Simulation summary

orthorhombic Ag2 Nb1 P2 S8 (Pnma) by B3LYP → unit cell dimension a 12.805 Å, cell parameter along the b axis 27.212 Å, unit-cell parameter c 7.010 Å; vs expt.: a = 12.219, b = 26.372, c = 6.752 Å (diffraction, on the paper's own axes)
cubic trimolybdenum heptaantimonide (Im-3m) by vdW-DF3-opt2 → unit cell dimension a 9.619 Å; vs expt.: a = 9.551 Å (cubic Ir3Ge7-type, powder X-ray diffraction)
ZB gallium monoarsenide by HSE06+D3 → unit cell dimension a 5.611 Å; vs expt.: a = 5.646 Å
tetragonal Ba4 Ga4 Se12 Sn1 (P-42_1c) by BLYP → unit cell dimension a 14.272 Å, unit-cell parameter c 6.703 Å; vs expt.: a = 13.607, c = 6.51 Å (153 K, diffraction)
SiB6 (Pm-3m) by rVV10 → unit cell dimension a 4.145 Å; vs expt.: a = 4.13 Å (diffraction)
TiCl4 (P21/c) by r2SCAN0 → unit cell dimension a 9.948 Å, cell parameter along the b axis 6.650 Å, unit-cell parameter c 9.975 Å, β angle 102.09 deg
marcasite-type ruthenium diantimonide (Pnnm) by rev-vdW-DF2 → unit cell dimension a 5.995 Å, cell parameter along the b axis 6.726 Å, unit-cell parameter c 3.213 Å; vs expt.: a = 5.951, b = 6.674, c = 3.179 Å (X-ray diffraction, on the paper's own axes)
orthorhombic Cd1 Cs2 Ge3 S8 (P2_12_12_1) by PBEsol → unit cell dimension a 7.410 Å, cell parameter along the b axis 12.722 Å, unit-cell parameter c 16.995 Å; vs expt.: a = 7.419, b = 12.51, c = 17.084 Å (293 K, diffraction, on the paper's own axes)
hexagonal Sc3In (P6_3/mmc) by PBEsol → unit cell dimension a 6.332 Å, unit-cell parameter c 5.141 Å; vs expt.: a = 6.42, c = 5.18 Å (X-ray diffraction)
hexagonal Laves phase HfAl2 by AM05 → unit cell dimension a 5.213 Å, unit-cell parameter c 8.624 Å; vs expt.: a = 5.241, c = 8.674 Å (powder X-ray diffraction)
ilmenite-type cobalt titanium trioxide by RPBE → unit cell dimension a 5.117 Å, unit-cell parameter c 14.163 Å; vs expt.: a = 5.066, c = 13.918 Å (ilmenite type, 298 K, X-ray diffraction)
o-silicon monophosphide by PBEsol → unit cell dimension a 3.505 Å, cell parameter along the b axis 20.420 Å, unit-cell parameter c 13.627 Å; vs expt.: a = 3.526, b = 20.563, c = 13.666 Å (single crystal, 293 K, single-crystal X-ray diffraction, on the paper's own axes)
delafossite copper(I) ferrite (R-3m) by r2SCAN → unit cell dimension a 3.030 Å, unit-cell parameter c 17.083 Å; vs expt.: a = 3.04, c = 17.15 Å (delafossite)
MnP-type palladium monogermanide (Pnma) by vdW-DF-cx → unit cell dimension a 5.768 Å, cell parameter along the b axis 3.549 Å, unit-cell parameter c 6.224 Å; vs expt.: a = 5.782, b = 3.481, c = 6.259 Å (diffraction, on the paper's own axes)
tetragonal bismuth oxyselenide (I4/mmm) by PBE+D3 → unit cell dimension a 3.890 Å, unit-cell parameter c 12.195 Å; vs expt.: a = 3.88, c = 12.16 Å (tetragonal layered)
cubic CaZrO3 (Pm-3m) by HSE06+D3 → unit cell dimension a 4.073 Å; vs expt.: a = 4.02 Å (diffraction)